[hybrid DFT (HSE06)] Zr2AgAs4 [P-4m2]: theoretical electronic band gap = 0.0 eV
[hybrid DFT (HSE06)] Cs3AgMoWO8 [P3m1, no. 156], same cell size and shape as Cs3NaMoWO8: theoretical electronic band gap = 5.5 eV
[r²SCAN+D3(BJ)] MgAl2O4 spinel [Fd-3m], +2.4% uniaxial strain along [111], other dimensions held: theoretical electronic band gap = 6.0 eV
[HSE12] Al3P2As [C2/m, no. 12]: theoretical electronic band gap = 1.3 eV
[HSE06+D3(BJ)] HfS3 (hafnium trisulfide) [P21/m, no. 11]: theoretical electronic band gap = 2.0 eV [observed: optical gap 2.8 eV (ZrSe3 type, optical absorption)]
[DFT (PBEsol)] Pb2SnZnSe4 [Pm], on the lattice of Pb2SnZnS4: theoretical electronic band gap = 0.3 eV
[hybrid DFT (HSE06)] LaAgMo2O8 (silver lanthanum molybdate) [I-4, no. 82], at 5 gigapascals: theoretical electronic band gap = 3.8 eV
[HSE12] Ac2NOCl [P3m1, no. 156]: theoretical electronic band gap = 3.1 eV
[HISS] hafnium tin platinum selenide HfSnPt3Se10 [P3m1, no. 156], at 1.5 gigapascals: theoretical electronic band gap = 0.0 eV
[HSE06+D3] HP1-silicon disulfide, uniaxially strained by +2.4% along [010], zero transverse strain: theoretical electronic band gap = 4.4 eV
[DD-r²SCANH] BaSrHf3Se8 [Cm]: theoretical electronic band gap = 2.5 eV
[HISS] VMoS2Se2 [P-6m2, no. 187]: theoretical electronic band gap = 0.0 eV
[DFT (PBEsol)] copper mercury titanium selenide Cu2HgTiSe4 [I-42m, no. 121]: theoretical electronic band gap = 0.1 eV
[DFT (PBEsol)] Zr-Ti-Sn compound ZrTiSn [P4/nmm, no. 129]: theoretical electronic band gap = 0.0 eV
[M06] GaAlBSbP2 [C2, no. 5]: theoretical electronic band gap = 1.6 eV
[B1WC] cubic gallium antimonide: theoretical electronic band gap = 0.9 eV [observed: band gap 0.75 eV (zincblende, 300 K, direct)]
[DFT (r2SCAN)] Fe-Ni compound FeNi5 [P2/m, no. 10]: theoretical electronic band gap = 0.0 eV
[DFT (PBEsol)] 1:2 ordered perovskite barium calcium tantalate, under +3% shear between [1-100] and [11-20]: theoretical electronic band gap = 3.3 eV
[DFT (PBEsol)] ordered Mg0.5Zn0.5I [P63/mmc, no. 194]: theoretical electronic band gap = 1.9 eV
[hybrid DFT (HSE06)] L21 MnPd2Sn: theoretical electronic band gap = 0.0 eV
[LAK] scandium lead niobium oxide ScPb2NbO6 [Amm2, no. 38]: theoretical electronic band gap = 3.3 eV [observed: ScPb2NbO6 (alloy, Pm-3m): band gap 3.2 eV (optical absorption edge)]
[HISS] barium palladium platinum telluride Ba4PdPt3Te4 [C2, no. 5] (remark: doubtful): theoretical electronic band gap = 0.6 eV
[hybrid DFT (HSE06)] Ge2O3 [R-3, no. 148]: theoretical electronic band gap = 3.9 eV
[GW (G0W0 from r²SCAN)] AlB2P2As [I-4m2, no. 119], +1% equibiaxial strain in (001): theoretical electronic band gap = 1.5 eV